* ZnY4Se3 in I4/mmm, #139: r2SCAN meta-GGA heat of formation -1.6 eV per atom
* PbCu3 in Pmmn, #59: r2SCAN meta-GGA B0 81 GPa
* Pt5Co24 in I-43m, #217: r2SCAN meta-GGA magnetic moment 1.6 μB per atom
* Hf23CdN12 in Pmm2, #25, no spin: r2SCAN meta-GGA heat of formation -1.3 eV per atom
* Cd3Pd2Ba in P6/mmm, #191: r2SCAN+rVV10 G 24 GPa, elastic modulus (E) 66 GPa
* HgAg2GeTe4 in I-4, #82: r2SCAN+rVV10 crystallographic density Dx 6.55 g/cm3, energy above the lowest-energy combination of other phases 7 meV per atom, cohesive energy Ec 2.73 eV per atom
* In2Te in P-3m1, #164, interstitial F: r2SCAN+rVV10 single-atom fluorine binding energy in the host 2.93 eV, volume change on inserting one F atom 20.5 Å^3, ΔM_tot of the cell on adding one F atom 0.00 μ_B
* AlVO4 (aluminum orthovanadate) in P-1, #2, (01-1) surface plane: r2SCAN meta-GGA specific surface energy 0.6 J m⁻²
* WNbO5 in P-1, #2, no spin: r2SCAN meta-GGA cell volume per atom 12 Å3/atom
* Ir3Fe2(0001) slab in R-3m, #166: r2SCAN meta-GGA specific surface energy 1.8 J m⁻²
* Mo3W2Ta4 in I4/mmm, #139: r2SCAN meta-GGA magnetic moment 0.0 μB per atom
* diopside (calcium magnesium disilicate): r2SCAN meta-GGA crystallographic density Dx 3.27 g/cm3, energy above the lowest-energy combination of other phases -16 meV per atom, cohesive energy Ec 6.21 eV per atom [experiment: density 3.31 g/cm³ (diopside)]
* WTi4C5 in R-3m, #166: r2SCAN meta-GGA cell volume per atom 10 Å3/atom
* Ti3GeN2(10-10) slab in P63/mmc, #194: r2SCAN meta-GGA energy of hydrogen adsorption with the regularized-restored SCAN (r²SCAN) functional -0.05 eV, OH adsorption energy using the regularized-restored SCAN (r²SCAN) functional -1.347 eV, atomic hydrogen adsorption energy minus OH adsorption energy from the r²SCAN meta-GGA 1.29 eV
* BiGeTe3 in R-3, #148: QSGW smallest direct gap from quasiparticle self-consistent GW 1.07 eV
* Sc4C3 in I-43d, #220, interstitial Cu: r2SCAN meta-GGA (remark: may include the filling of a band, with the framework broken) single-atom copper binding energy in the host -3.91 eV
* GdNiGa2 in Cmcm, (010) surface: r2SCAN meta-GGA non-dissociative NH3 adsorption energy with the r2SCAN functional -0.94 eV
* Nb5Pt in Cmmm: r2SCAN meta-GGA crystallographic density Dx 10.47 g/cm3, energy above the lowest-energy combination of other phases 62 meV per atom, cohesive energy Ec 6.55 eV per atom, D(EF) 0.74 per eV per atom
* Ca4CoO6 in R-3c: r2SCAN+U magnetic moment 0.0 μB per atom
* DyVO4 (dysprosium orthovanadate) in I41/amd, #141: HSE06 hybrid DFT (remark: 4f levels left out) calculated energy gap 4.5 eV [experiment: optical gap 3.72 eV (roughly, at an unstated temperature, by diffuse reflectance, on a polycrystal)]
* SrPt3Cu2 in P6/mmm, (30-31) surface: r2SCAN meta-GGA E_vac − EF 4.1 eV
* BiLaOSe2 in P4/nmm, #129: HSE06 hybrid DFT calculated energy gap 1.0 eV
* BiMgSb in I4/mmm, #139, no spin: r2SCAN+rVV10 crystallographic density Dx 6.50 g/cm3, cohesive energy Ec 2.23 eV per atom, D(EF) 0.40 per eV per atom
* double perovskite MnSr2TeO6 in P21/c, #14: HSE06 hybrid DFT heat of formation -2.2 eV per atom
* InZn2AgTe4(100) slab in I-4, #82, slab: large: the study of adsorption in HSE06+D4 (starting from r2SCAN+rVV10's structures) E_ads of CO (HSE06+D4) -0.26 eV
* GaTaRh2(213) slab in I4/mmm, #139: r2SCAN meta-GGA E_vac − EF 4.6 eV
* Ni2Y4C5 in Pmm2, #25: r2SCAN meta-GGA cell volume per atom 14 Å3/atom
* ordered Ta2.5Nb0.5C2 in C2/m, #12, Co as a dilute alloying solute: DFT (PBEsol) dissolution energy of cobalt 1.72 eV, solution energy of Co at the solubility limit 1.92 eV, volume change per Co solute atom -4.4 Å^3
* Mn3W2Si(10-12) slab in P63/mmc, #194: r2SCAN meta-GGA specific surface energy 2.8 J m⁻²
* SnNbO4 in C2/c: r2SCAN meta-GGA B0 112 GPa
* AgAu(CN)4 in P2/c: r2SCAN meta-GGA crystallographic density Dx 3.46 g/cm3, energy above the lowest-energy combination of other phases 586 meV per atom, cohesive energy Ec 5.03 eV per atom
* NbGe(210) slab in P213, #198: DFT (PBEsol) E_vac − EF 4.4 eV